Calculations on a nanosheet of TaWS4 (isotropic in-plane strain of -1.5%) with PBEsol yield a calculated electronic band gap of 0.00 eV.

Calculations on Zn2HgSeTe2 (space group #156) with PBE+D3(BJ) yield a calculated electronic band gap of 0.00 eV.

Calculations on MoMn (space group #65) with MS2 yield a calculated electronic band gap of 0.00 eV.

Calculations on Sn2AsI (space group #26) ([001] axis strained uniaxially by -1.6%) with rev-vdW-DF2 yield a calculated electronic band gap of 0.00 eV.

Calculations on Pb2HfTiO6 (space group #225) (biaxially strained by +1% in the (001) plane) with r2SCAN yield a calculated electronic band gap of 2.74 eV.

With HSE06@PBE, we obtain for ordered Na0.25Rb0.75H (space group #5) a calculated electronic band gap of 3.83 eV.

Calculations on In3Ga2AlP6 (space group #8) ([100] axis strained uniaxially by +1%) with PBEsol yield a calculated electronic band gap of 0.90 eV.

With r2SCAN, we obtain for Li2CdSiS4 (space group I-4) (-1% uniaxial strain along [001]) a calculated electronic band gap of 3.71 eV. In the lab, unstrained Li2CdSiS4 (orthorhombic, Pmn21) shows a band gap of 3.76 eV.

Calculations on Pb2SnS2Se (space group #107) with PBEsol yield a calculated electronic band gap of 0.00 eV.

With HSE06, we obtain for Ga2TeSe (space group P-6m2) a calculated electronic band gap of 0.90 eV. Measurements on GaTe0.5Se0.5 (alloy, monoclinic, C2/m) find a band gap of 1.8 eV (nanostructure, photoluminescence).

With GW (G0W0 from PBE), we obtain for rutile HfO2 (space group #136) (biaxially strained by +2% in the (001) plane) a calculated electronic band gap of 5.58 eV. In experiments on unstrained HfO2 (phase not stated), the band gap is 5.68 eV.

Calculations on ordered RuGe0.5Si0.5 (space group #4) ([010] axis strained uniaxially by +0.75%) with PBE (remark: doubtful: the gap is so narrow that the bands may be crossed or inverted) yield a calculated electronic band gap of 0.11 eV. In the lab, unstrained RuGe0.5Si0.5 (alloy, P213) shows a band gap of 0.2 eV (electrical transport).

With TPSS, we obtain for LiH (space group #225) ([111] axis strained by +1.6%, remaining dimensions unchanged) a calculated electronic band gap of 3.47 eV.

With PBE, we obtain for Zr3Te2S (space group #155) a calculated electronic band gap of 0.00 eV.

With HSE06, we obtain for wurtzite AlAs (space group P63mc) a calculated electronic band gap of 2.42 eV. As measured, AlAs (F-43m) has a band gap of 2.16 eV (approximate).

With HSE06@PBE, we obtain for tetragonal scheelite NaO4I a calculated electronic band gap of 3.93 eV.

With LDA+SOC, we obtain for GaP (space group #194) a calculated electronic band gap of 0.47 eV. Measurements on GaP (zincblende, F-43m) find a band gap of 2.25 eV (indirect).

Calculations on Ti2Pt2SiGe (space group #115) (biaxially strained by +1.6% in the (001) plane) with GW (G0W0 from PBE) yield a calculated electronic band gap of 1.13 eV.

With HSE06, we obtain for Ba2Sc4HfZrO12 (space group #6) a calculated electronic band gap of 5.05 eV.

With GLLB-SC, we obtain for a nanosheet of GeS a calculated electronic band gap of 3.00 eV.

Calculations on Ca2SnGeF8 (space group #99) (at the lattice parameters of Sr2SnGeF8) with PBE0@PBE yield a calculated electronic band gap of 5.81 eV.

Calculations on MgGeN2 (space group #14) with PBE yield a calculated electronic band gap of 2.13 eV. In the lab, MgGeN2 (Pna21) shows a band gap of 4.28 eV (film, optical transmittance).

With PBEsol, we obtain for AuPtAl4 (space group Cccm) a calculated electronic band gap of 0.00 eV.

Calculations on InI (space group Cmcm) with PW91 yield a calculated electronic band gap of 1.27 eV.

Calculations on 1T-VCl2 with LDA+U (remark: not the ground state) yield a calculated electronic band gap of 2.50 eV.

Calculations on monoclinic Cu2GeS3 (space group Cc) (+2% biaxial strain in the (001) plane, other dimensions held) with PBEsol (remark: doubtful: the gap is so narrow that the bands may be crossed or inverted) yield a calculated electronic band gap of 0.03 eV. In experiments on unstrained Cu2GeS3 (Cc), the band gap is 1.59 eV (exciton photoluminescence).

With HSE06@PBE, we obtain for AlTaO4 (space group C2/m) (-1.5% uniaxial strain along [010]) a calculated electronic band gap of 6.03 eV.

Calculations on K2AuAlI6 (space group P4/mmm) (at 4 GPa) with WC yield a calculated electronic band gap of 0.00 eV.

With rSCAN, we obtain for PbCdSe2 (space group #31) a calculated electronic band gap of 1.24 eV.

Calculations on ordered Hf0.5Ti0.5S2 (space group #164) with HSE06 yield a calculated electronic band gap of 0.81 eV.

With r2SCAN, we obtain for K2TaVO6 (space group #123) (at the lattice parameters of K2TaNbO6) a calculated electronic band gap of 0.22 eV.

With HSE06@PBE, we obtain for rutile MgF2 (space group #136) (biaxially strained by -0.8% in the (001) plane) a calculated electronic band gap of 9.15 eV. As measured, unstrained MgF2 (P42/mnm) has a band gap of 12.0 eV.